Crystal  Symmetry  Case  Method  Remark  Top optical phonon [cm-1]  experiment
ordered GaTe$_{0.5}$Se$_{0.5}$  P$\bar{3}$m1  -2.4% strain applied along the [0001] axis  PBE+D3(BJ)  without LO-TO splitting  296  -
GeSSe  P2/m  -  optB88-vdW  without LO-TO splitting  321  -
MoSSe  P6$_3$mc  +2.4% (0001) biaxial strain, out-of-plane dimension fixed  GFN1-xTB (tight binding)  doubtful: it relaxed to a cell whose proportions differ from the given one's by over 8%; without LO-TO splitting  354  MoSSe (P3m1): highest zone-centre phonon 442 cm⁻¹ (film, 1 layer, 10 K, Raman)
2H-SiC  -  (0001) plane strained biaxially by +1.5%  r2SCAN  without LO-TO splitting  832  unstrained SiC (3-layer polytype, F-43m): highest zone-centre phonon 795 cm⁻¹ (Raman)